Computed values

compound; space group; case; theory; remark; highest zone-center phonon [cm-1]; experiment
As2Ca2Zn; I4/mmm, #139; -; PET-OMat-S (machine-learned potential); without LO-TO splitting; 319; -
CN2Nb2V; P-6m2, #187; -; GGA-PBEsol; without LO-TO splitting; 695; -
CuIr; P-6m2, #187; -; r²SCAN; without LO-TO splitting; 243; -
L12 Ir3Nb; -; -; r²SCAN; without LO-TO splitting; 169; -
AlB2-type B2Mo; -; -; GGA-PBEsol; without LO-TO splitting; 867; -
IPSr2; R-3m, #166; -; GGA-PBEsol; without LO-TO splitting; 224; -
antifluorite GeMg2; Fm-3m, #225; -; LDA; without LO-TO splitting; 258; -
B2 GaRu; -; -; GGA-PBEsol; without LO-TO splitting; 223; -
2H-CuO2Sc; -; -; GGA-PBEsol; without LO-TO splitting; 740; -
Al2AsInP2; I-4m2, #119; -; PET-OMAD-S (machine-learned potential); without LO-TO splitting; 413; -
beta-HgS; F-43m, #216; at 3 GPa; GGA-PBEsol; without LO-TO splitting; 191; HgS (F-43m): highest zone-centre phonon = 177 cm⁻¹ (film, optical spectra)
tetragonal BaO2; I4/mmm; +1.2% biaxial strain in the (001) plane; SevenNet-0 (machine-learned potential); without LO-TO splitting; 864; unstrained BaO2 (I4/mmm): highest zone-centre phonon = 843 cm⁻¹ (powder, Raman)
half-Heusler YNiBi; F-43m; -; PET-OMAD-S (machine-learned potential); without LO-TO splitting; 186; -
Al2Mo3Ti3; R32, #155; -; EAM (force field); without LO-TO splitting; 360; -
AsAuBa; P63/mmc, #194; -; PET-OMAD-S (machine-learned potential); without LO-TO splitting; 153; -
half-Heusler NiSbSc; F-43m, #216; at 5 GPa; GGA-PBEsol; without LO-TO splitting; 266; -
B2 NiAl; Pm-3m; -; EAM (force field); without LO-TO splitting; 273; -
6H-CSi; -; started as P63mc; GGA-PBEsol; without LO-TO splitting; 931; CSi (3-layer polytype, F-43m): highest zone-centre phonon = 795 cm⁻¹ (Raman)
B2 GaIr; -; -; GGA-PBE; without LO-TO splitting; 168; -
WCu2Pt; P4/mmm; -; r²SCAN; without LO-TO splitting; 198; -
rock-salt HK; -; -; PET-OMAD-S (machine-learned potential); without LO-TO splitting; 442; -
L12 Cu3Pt; -; at 1.5 GPa; GGA-PBEsol; without LO-TO splitting; 244; -
SrS; Fm-3m; on the lattice of CaS; GGA-PBEsol; without LO-TO splitting; 255; unstrained SrS (NaCl type, Fm-3m): zone-centre TO phonon = 194 cm⁻¹
half-Heusler InLiSn; -; -; PET-OMAD-S (machine-learned potential); without LO-TO splitting; 220; -